Calculations on ThSi [P63/mmc] (B4-type starting model) with MACE-MPA-0 (machine-learned potential) yield a volume per atom of 32.4 Å³ per atom. In experiments on ThSi (Pnma), the volume is 24.08 Å³/atom (diffraction).